[DFT (LDA)] Ag4Al in Immm: V/N = 15.8 Å³ per atom
[DFT-r2SCAN] CuPt2Mo in Pmmm, No. 47: V/N = 14.4 Å³ per atom
[rev-vdW-DF2] As2SSe2 in R-3m, No. 166, -0.75% biaxial strain in the (0001) plane: V/N = 22.2 Å³ per atom
[SCAN] ZnPtNbLi in F-43m, No. 216: V/N = 14.2 Å³ per atom
[DFT (LDA)] Pb2CGe in P63mc: V/N = 22.9 Å³ per atom
[DFT-HSE06] GaPdYLa in Amm2, No. 38: V/N = 25.3 Å³ per atom
[PET-OMAD-S (machine-learned potential)] body-centered cubic Mo, +0.8% biaxial strain in the (111) plane: V/N = 15.4 Å³ per atom [measured: unstrained Mo (Im-3m): volume = 15.57 Å³/atom (diffraction)]
[WC] ordered Si0.5Sn0.5 in P-6m2, No. 187, -1% biaxial strain in the (0001) plane: V/N = 26.4 Å³ per atom
[PET-OMat-S (machine-learned potential)] R-Nb2O5 in C2/m, No. 12, -1% uniaxial strain along [001]: V/N = 14.6 Å³ per atom [measured: unstrained Nb2O5 (C2/m): volume = 14.64 Å³/atom (diffraction)]
[DFT-PBEsol] RbTlCuAuI4 in C2, +0.5% uniaxial strain along [100]: V/N = 37.2 Å³ per atom
[DFT-PBEsol] ordered Na0.75Li0.25CuS in C2/m, No. 12: V/N = 16.8 Å³ per atom
[PET-OMat-S (machine-learned potential)] wurtzite-stannite CdCu2GeS4 in Pmn21, No. 31: V/N = 20.3 Å³ per atom [measured: volume = 19.85 Å³/atom (diffraction)]
[DFT-PBEsol] PbS2 in I4/mcm, No. 140, +3.6% uniaxial strain along [100]: V/N = 23.1 Å³ per atom
[r2SCAN+D4] Te5Se3O16 in Pm, No. 6: V/N = 15.3 Å³ per atom
[DFT-PBEsol] CuPdPtHf in I-4m2, No. 119: V/N = 15.1 Å³ per atom
[WC] ordered InAs0.4Sb0.6 in R3m, No. 160: V/N = 32.4 Å³ per atom
[r2SCAN+rVV10] PbInTe in R-3m, No. 166: V/N = 37.6 Å³ per atom
[r2SCAN+rVV10] CoPt3Fe2 in C2/m, No. 12: V/N = 13.6 Å³ per atom
[DFT-PBEsol] NaCuC2 in P4/mmm, +1% biaxial strain in the (110) plane: V/N = 17.2 Å³ per atom
[PET-OMat-S (machine-learned potential)] MgCd4Te5 in I-4m2, -1% biaxial strain in the (001) plane: V/N = 35.7 Å³ per atom
[MS0] BaCuO4 in P-1: V/N = 14.7 Å³ per atom
[DFT-PBEsol] Ga2MgSc3 in P4/mmm, No. 123: V/N = 19.4 Å³ per atom
[PET-OMAD-S (machine-learned potential)] VScBa2O6 in Fm-3m, No. 225: V/N = 12.8 Å³ per atom
[DFT-r2SCAN] Ca2LiPSe in P4/mmm, No. 123: V/N = 26.2 Å³ per atom